ordered Mg0.25Cd0.5Hg0.25S (space group No. 6), uniaxial [001] strain of -1.2% / LDA / cell volume per atom 23.9 Å3/atom
half-Heusler ScPtSb / TM / cell volume per atom 21.0 Å3/atom
Lu2C3N6 (space group R32) / AM05 / cell volume per atom 15.2 Å3/atom; vs experimental value: volume 15.16 Å³/atom (293 K, diffraction)
ScAg5 (space group No. 216) / LDA / cell volume per atom 17.4 Å3/atom